{"formula": "Ge₂SeTe", "sg": "P3m1", "case": "+0.75% uniaxial strain along [11-20]", "xc": "PBEsol", "remark": "doubtful: the gap is so narrow that the bands may be inverted", "directional harmonic mean hole mass ⟨1/m_h*⟩⁻¹ [m0]": 0.099}
{"formula": "molybdenum(IV) selenide", "case": "sheet", "xc": "PBE0@PBE", "E_vac − E_CBM [eV]": 3.02}
{"formula": "RuCo₂NiSi₈", "sg": "Cmmm", "xc": "PBEsol", "longest Co–neighbour distance in the first coordination sphere [Å]": 2.332}
{"formula": "hexagonal indium(III) nitride", "case": "+1.5% biaxial strain in the (0001) plane, other dimensions held", "xc": "PBE+D3(BJ)", "min. optical phonon freq. at Γ (imag. as negative) [1/cm]": 81.20}
{"formula": "θ-TaN", "sg": "P-6m2", "case": "+1.5% biaxial strain in the (0001) plane", "xc": "SevenNet-0 (machine-learned potential)", "remark": "without LO-TO splitting", "highest Γ-point phonon frequency [1/cm]": 512}
{"formula": "LaScAl2O6", "sg": "R32", "xc": "PBEsol", "min. optical phonon freq. at Γ (imag. as negative) [1/cm]": -203.3}
{"formula": "PbSnO2", "case": "sheet, +2% uniaxial strain in its plane, at right angles to a shortest lattice vector, other dimensions held", "xc": "PBE", "theoretical VBM–CBM gap [eV]": 2.33}
{"formula": "YSc4GaN6", "sg": "Cmmm", "case": "-0.8% biaxial strain in the (010) plane", "xc": "r2SCAN", "a-axis length [Å]": 4.526, "cell parameter along the b axis [Å]": 13.61, "unit cell dimension c [Å]": 4.521, "volumetric mass density [g/cm³]": 5.039, "average nearest-neighbor distance ⟨d_NN⟩ [Å]": 2.231, "shortest Ga–X distance (X in the first shell) [Å]": 2.237}
{"formula": "LaCuOSe", "sg": "P4/nmm", "case": "-2% uniaxial strain along [100]", "xc": "PBEsol", "theoretical VBM–CBM gap [eV]": 1.41, "experiment": "unstrained LaCuOSe (P4/nmm): band gap = 2.8 eV (powder, diffuse reflectance absorption edge)"}
{"formula": "RuFeSe₄", "sg": "P2/m", "xc": "r2SCAN", "formation enthalpy [eV per atom]": -0.40}
{"formula": "Mg₃Zn₅S₄Se₄", "sg": "Pm", "xc": "PBE+D3", "theoretical E_g^dir [eV]": 1.875}
{"formula": "Ca₆ZrO₈", "sg": "Fm-3m", "xc": "PBEsol", "atomic volume [Å^3/atom]": 14.3}
{"formula": "Pb₃Zr₂TiO₉", "sg": "Amm2", "case": "at 6 GPa", "xc": "PBE", "a-axis length [Å]": 4.043, "cell parameter along the b axis [Å]": 17.31, "unit cell dimension c [Å]": 5.847, "volumetric mass density [g/cm³]": 8.082, "average nearest-neighbor distance ⟨d_NN⟩ [Å]": 2.069, "shortest O–X distance (X in the first shell) [Å]": 1.855}
{"formula": "MnCoAlSi", "sg": "F-43m", "case": "+0.75% uniaxial strain along [111]", "xc": "optB88-vdW", "remark": "doubtful", "mean density of states in a window of roughly ±0.2 eV centred on E_F [states/eV per atom]": 0.686}
{"formula": "low quartz (silicon dioxide)", "case": "+2% uniaxial strain along [0001]", "xc": "non-SCC DFTB (tight binding)", "atomic volume [Å^3/atom]": 12.5, "experiment": "unstrained SiO2 (P3121): volume = 12.58 Å³/atom (diffraction)"}
{"formula": "RbZnScN₂", "sg": "P-4m2", "xc": "PBE", "remark": "without LO-TO splitting", "highest Γ-point phonon frequency [1/cm]": 471}
{"formula": "tetragonal tungsten silicide", "sg": "I4/mmm", "case": "+2.4% uniaxial strain along [110]", "xc": "PBEsol", "min. optical phonon freq. at Γ (imag. as negative) [1/cm]": 228.6}
{"formula": "LuNi₅Sn", "sg": "Pnma", "xc": "PBE", "a-axis length [Å]": 7.974, "cell parameter along the b axis [Å]": 4.816, "unit cell dimension c [Å]": 10.19}
{"formula": "LiOsO3", "sg": "R-3c", "xc": "r2SCAN", "mean density of states in a window of roughly ±0.2 eV centred on E_F [states/eV per atom]": 0.521}
{"formula": "ScCdInO₄", "sg": "R3m", "case": "at 3 GPa", "xc": "PBE", "relative volume variation [%]": -2.136}
{"formula": "1T-HfS2", "sg": "P-3m1", "case": "+0.5% biaxial strain in the (0001) plane", "xc": "PBE+D3(BJ)", "E_strain [meV per atom]": 0.326, "mean in-plane stress (negative in compression) [GPa]": 0.833}
{"formula": "Ti7NbC4", "sg": "R3m", "case": "-2.4% biaxial strain in the (10-10) plane", "xc": "WC", "theoretical VBM–CBM gap [eV]": 0.00}
{"formula": "InGa2P3", "sg": "P3m1", "case": "on the lattice of InGa2As3", "xc": "LDA", "stiffness matrix element C33 [GPa]": 116.2, "stiffness matrix element C44 [GPa]": 37.18, "ν_VRH": 0.158, "polycrystalline longitudinal sound velocity [km/s]": 5.003, "transverse wave speed c_T in a polycrystalline solid [km/s]": 3.190, "Debye temperature from elastic constants [K]": 361.8}
{"formula": "GaTaS2Se2", "sg": "P2/m", "xc": "PBE+D3(BJ)", "volumetric mass density [g/cm³]": 6.126, "average nearest-neighbor distance ⟨d_NN⟩ [Å]": 2.482, "a-axis length [Å]": 5.767, "cell parameter along the b axis [Å]": 3.482, "unit cell dimension c [Å]": 6.386, "interaxial angle β in the conventional cell [deg]": 92.25}